DFT results

DFT-r2SCAN gives Hf₅ZrNb₂Mn₁₁ in Pm a ΔHf of -0.13 eV/atom.

DFT-r2SCAN predicts that Sr₃RhO₅ in Immm has a computed band gap of 0.36 eV.

DFT-r2SCAN gives the (001) surface of Mg2TcO4 in Imm2 a surface energy σ of 1.32 J/m².

r2SCAN+rVV10 gives Sn₂NbSiS₆ in P1̄ a magnetization M of 0.00 μ_B/atom.

r2SCAN+rVV10 gives Cu₂PF in P1 a volume per atom of 13.5 Å³ per atom.

DFT-r2SCAN predicts that MnCoGa₂ in P4/mmm has a magnetization M of 0.00 μ_B/atom. In experiments on MnCoGa2 (Fm-3m), the saturation moment per atom is 0.335 μB (5 K, magnetometry).

DFT-r2SCAN predicts that Mn₂NiSb in Pmn2₁ has a density of 8.03 g/cm³, an energy relative to the most stable decomposition products of 198 meV per atom, a cohesion energy of 3.50 eV/atom and a density of states at the Fermi level of 0.63 per eV per atom.

DFT-r2SCAN predicts that SrMgFe2 in I4/mmm has a magnetization M of 1.45 μ_B/atom.

DFT-r2SCAN gives YGe₃N₃ in P1 a volume per atom of 15.5 Å³ per atom.

r2SCAN+rVV10 gives pyrite CuS₂ a magnetization M of 0.00 μ_B/atom.

DFT-r2SCAN gives HoTi2Al in Cmcm a volume per atom of 21.0 Å³ per atom.

r2SCAN+U predicts that the (121) surface of AgFe₂OF₅ in Pmma has a surface energy σ of 0.64 J/m².

r2SCAN+DMFT at 600 K with a fixed double counting gives Co₂NiPt in Cmcm a magnetic-ion character at the poorer band edge in DMFT, set to 0 if gapless or if a wide band determines the gap of 0.00 %.

DFT-HSE06 gives Ba₃Sr₆La₆Al₆Re₄O₃₅ in Immm a computed band gap of 2.66 eV.

r2SCAN+rVV10 predicts that HfRu₂Te₆ in Pm has a ΔHf of -0.49 eV/atom.

DFT-r2SCAN gives B₂AsP in I4̄2d a computed band gap of 1.36 eV.

DFT-r2SCAN predicts that TiTa2Si2N6 in R-3m has a bulk modulus B0 of 130 GPa.

DFT-r2SCAN predicts that MnNiAl in I4mm has a magnetization M of 0.00 μ_B/atom.

DFT-HSE06 predicts that Li₃WO₄(OH) in P1̄ has a computed smallest direct gap of 5.38 eV and a computed Eg (with SOC) of 5.34 eV.

DFT-r2SCAN predicts that LiAg₂F₆ in C2/c has a ΔHf of -1.66 eV/atom.

DFT-r2SCAN gives Co₂Rh₄Be₃Al₂ in I4/mmm (remark: the magnetic order is undecided) a magnetization M of 0.00 μ_B/atom.

DFT-r2SCAN predicts that Ga₅Ge₂ in P2₁/c has a density of 5.12 g/cm³, an energy relative to the most stable decomposition products of 16 meV per atom and a cohesion energy of 3.12 eV/atom.

DFT-r2SCAN predicts that the (130) surface of FeIr₅ in Cmmm has a work function Φ of 4.96 eV.

DFT-r2SCAN gives MgSc₃GeN₅ in Cm a ΔHf of -1.41 eV/atom.